DFT results

Q: What does PBEsol give for Fe3Cu (Pm-3m)?
A: The volume is 10.9 Å³/atom.

Q: What does MACE-MPA-0 (machine-learned potential) give for Cr1 Nb1 O4 (I-4m2)?
A: The volume is 12.6 Å³/atom.

Task: estimate the PBEsol result for Cd2Hg3SeTe4 (Imm2).
Answer: volume 33.3 Å³/atom

Task: estimate the PBE result for MnCoBiSb3 (Pm).
Answer: volume 22.1 Å³/atom

Task: estimate the PBEsol result for HgZnS2 (P3m1).
Answer: volume 22.2 Å³/atom

Task: estimate the r2SCAN result for ordered Si0.5Ge2.5N4 (R-3m).
Answer: volume 9.7 Å³/atom

Q: What does rev-vdW-DF2 give for alpha-GeSe?
A: The volume is 23.6 Å³/atom.
Measurements on GeSe (Pnma) find a volume of 22.91 Å³/atom (diffraction).

Task: estimate the PBEsol result for Mo2ZrTi2N5 (C2/m).
Answer: volume 10.1 Å³/atom